Simulation summary

DFT-HSE06 predicts that a (0001)-oriented surface of Fe$_{2}$O$_{3}$ in R-3c, no. 167 (film thickness 8.8 Å) has a largest spin moment on one atom of 3.570 μB.
DFT (LDA) gives Ni on the Co site (Ni$_{Co}$) in Co$_{2}$HfSi$_{2}$ in I4/mmm, no. 139 (1/10 substitution) a density of states within about 0.4 eV of the Fermi level of 0.575 states/eV per atom.
DFT-PBE predicts that P on the S site (P$_{S}$) (site 4 of 4) in ordered Hf$_{0.5}$Ti$_{0.5}$S$_{2}$ in Pc, no. 7 (1/16 substitution) (remark: doubtful: the moment doesn't fit the electron count, so bands are partly filled on this k-mesh) has a net spin moment of the cell of 0.758 μB and a largest spin moment on one atom of 0.167 μB.
DFT-PBE gives scotlandite (PbSO$_{3}$) a lattice constant a of 4.560 Å, a lattice constant b of 5.414 Å, a lattice constant c of 6.533 Å, a density of 6.183 g/cm³, a mean distance to the nearest neighbour of 1.759 Å and a β of the conventional cell of 106.9 °. Experiment gives it a = 4.542, b = 5.333, c = 6.413 Å (single crystal, X-ray diffraction, on the paper's own axes) and a density of 6.37 g/cm³ (scotlandite).
DFT (LDA) gives a film with its surfaces parallel to the (001) planes of KF (thickness of about 14 Å, with substitution of the outermost K by Ag) a calculated band gap of 1.49 eV.
DFT-PBE gives ordered Hf$_{0.5}$Zr$_{0.5}$S$_{2}$ in Cmmm, no. 65 an energy of formation of -1.47 eV per atom.
DFT-PBE gives a film with its surfaces parallel to the (111) planes of Fe (thickness of about 8 Å, with substitution of the outermost Fe by Ni) a calculated band gap of 0.00 eV.
DFT-PBE gives a neutral Fe monovacancy (V$_{Fe}$) in FePtNi$_{6}$ in P4/mmm, no. 123 (supercell of 32 atoms) a mean outward shift of the defect site's first shell of neighbours of -0.022 Å and a largest shift of a host atom of 0.034 Å.
DFT-PBE predicts that a (1 0 0)-oriented surface of Ag$_{2}$CuSn in Pmmn, no. 59 (film thickness 7.1 Å) has a surface energy of 0.65 J/m².
PBE+D3 gives a 2D sheet of AlGa$_{5}$Se$_{6}$ (remark: doubtful) an ionization potential of 5.68 eV.
DFT-PBEsol predicts that In$_{5}$GaSb$_{3}$As$_{3}$ in Cm, no. 8 has a volume of 30.4 Å³ per atom.
DFT-r2SCAN gives a neutral Pb self-interstitial (Pb$_{i}$) in PbCdTe$_{2}$ in R-3m, no. 166 (supercell of 28 atoms) (remark: doubtful) a density of states within about 0.4 eV of the Fermi level of 0.221 states/eV per atom.
PET-OMat-S (machine-learned potential) gives As on the Sn site (As$_{Sn}$) in Ag$_{6}$InSn in P4/mmm, no. 123 (doped at 1 in 4, biaxially strained by +3% in the (001) plane) (remark: doubtful: it relaxed to a cell whose proportions differ from the given one's by over 8%) a substitution energy of 0.33 eV.
DFT (LDA) predicts that a (1 0 0)-oriented surface of C16 Al$_{2}$Cu (film thickness 5.9 Å) has a work function of 4.72 eV.
vdW-DF-cx gives the (001) surface of orthorhombic PtSi in Pnma (11.9 Å film) a density of states within about 0.2 eV of the Fermi level of 0.282 states/eV per atom.
DFT-PBE gives a (11-20)-oriented surface of B$_{2}$NP in R3m, no. 160 (film thickness 8.7 Å) (remark: doubtful: it includes the strain energy of another functional's geometry) a surface energy of 0.44 J/m².
DFT-PBEsol gives Y$_{3}$TlZnP$_{4}$ in P-43m, no. 215 an energy of formation of -0.75 eV per atom.
DFT-PBEsol predicts that a (001)-oriented surface of hübnerite (manganese(II) tungstate) (10.0 Å thick film) has a calculated band gap of 0.88 eV.
DFT-PBE gives a (0 1 0)-oriented surface of MgCd$_{2}$SeTe$_{2}$ in Cm, no. 8 (film thickness 9.0 Å) an electron affinity of 3.84 eV.
DFT-PBEsol predicts that the (101) surface of ZnGa2S4 in I-42m (13.9 Å film) has an electron affinity of 4.34 eV.
DFT-PBE gives the (110) surface of L10 NiFe in P4/mmm (5.3 Å film) a work function of 4.64 eV.
PBE+D3(BJ) predicts that a 2D sheet of FeOCl-type HfNCl (thickness 1 layer) has a hole mass (harmonic mean over directions) of 0.369 m_e.
DFT-r2SCAN predicts that Sr on the Ba site (Sr$_{Ba}$) in BaFe$_{2}$PAs in I4mm, no. 107 (1/5 substitution) has a substitution energy of 0.23 eV.
DFT-PBEsol predicts that Ir in Cmcm, no. 63 has a density of states within about 0.4 eV of the Fermi level of 1.182 states/eV per atom, a Drude plasma energy (mean over directions) of 9.344 eV and a resistivity times mean free path, ρλ (mean over directions) of 3.856 10⁻¹⁶ Ω m². Measurements on Ir (Fm-3m) find a product of resistivity and mean free path of 3.8 10⁻¹⁶ Ω m² (film, 295 K, by Fuchs' model, Fuchs-Sondheimer fit of resistivity against thickness).